Simulation summary

(110)-oriented Sr2RuH6 surface (Fm-3m, no. 225), t_film = 8.0 Å
functional: DFT (LDA)
ionization potential: 3.89 eV

(100)-oriented Cs2VF4 surface (I4/mmm, no. 139), t_film = 8.5 Å
functional: DFT-PBEsol
remark: not the ground state
ionization potential: 0.69 eV

(110)-oriented cesium potassium antimonide surface (Fm-3m, no. 225), t_film = 6.0 Å
functional: SCAN+rVV10
ionization potential: 2.10 eV
observed: CsK2Sb (Fm-3m): ionisation energy = 1.9 eV (film, photoemission threshold)

(010)-oriented KZrSe2F surface (P21/m, no. 11), t_film = 7.7 Å
functional: HISS
ionization potential: 6.22 eV

(110)-oriented Pb3SnS2Se2 surface (P4/mmm, no. 123), t_film = 14.9 Å
functional: rSCAN
ionization potential: 4.15 eV

thorium nitride iodide, 2D sheet
functional: r²SCAN+rVV10
ionization potential: 6.25 eV

tetragonal YOCl (P4/nmm), (100) surface, 3.9 Å film
functional: optB88-vdW
ionization potential: 7.38 eV

Cd5STe4 (I-4m2), (100) surface, 4.5 Å film
functional: DFT-PBEsol
ionization potential: 5.33 eV

(11-20)-oriented Ga3N2P surface (P3m1, no. 156), t_film = 10.2 Å
functional: DFT (LDA)
ionization potential: 4.89 eV

(100)-oriented TlSe-type KInS2 surface, t_film = 15.4 Å
functional: r²SCAN+SOC
ionization potential: 6.32 eV

(010)-oriented La3NPBi surface (P21/m, no. 11), t_film = 6.5 Å
functional: DFT-HSE06
ionization potential: 2.36 eV

CsAuClF2 (C2/m), (100) surface, 9.4 Å film
functional: DFT-r2SCAN
ionization potential: 6.05 eV

CuAlSe2 (R3m), (11-20) surface, 7.9 Å film
functional: DFT-r2SCAN
ionization potential: 5.31 eV

(010)-oriented ordered In0.25Ga0.75P0.5As0.5 surface (Cm, no. 8), t_film = 8.0 Å
functional: HSE06@PBE
ionization potential: 5.52 eV

(111)-oriented dimagnesium carbide surface (Fm-3m, no. 225), t_film = 18.8 Å
functional: DFT-PBEsol
ionization potential: 3.03 eV

(110)-oriented NaTaN2 surface (I-42d, no. 122), t_film = 11.3 Å
functional: HISS
ionization potential: 4.71 eV

(11-20)-oriented BaRhBiO6 surface (P312, no. 149), t_film = 8.1 Å
functional: DFT-r2SCAN
ionization potential: 6.15 eV

(100)-oriented BaAl2Te4 surface (P4/nbm, no. 125), t_film = 12.7 Å
functional: DFT (LDA)
ionization potential: 5.65 eV

(010)-oriented PbSnS2 surface (C2/m, no. 12), t_film = 8.2 Å
functional: HISS
ionization potential: 5.29 eV

(100)-oriented CsAlTe2 surface (C2/c, no. 15), t_film = 11.1 Å
functional: MS0
ionization potential: 4.66 eV

BaCdOS, (11-20) slab, around 8 Å in thickness, indices relative to the ordered structure's axes, outermost Ba exchanged for Sr
functional: DFT-r2SCAN
ionization potential: 5.14 eV

(100)-oriented CaPb4S5 surface (Immm, no. 71), t_film = 8.3 Å
functional: SG4
ionization potential: 4.33 eV

LiSnAs (R-3m), (10-11) surface, 14.4 Å film
functional: DFT-HSE06
ionization potential: 3.80 eV

(11-20)-oriented ordered CsYS1.5Te0.5 surface (P3m1, no. 156), t_film = 4.1 Å
functional: DFT-HSE06
ionization potential: 5.15 eV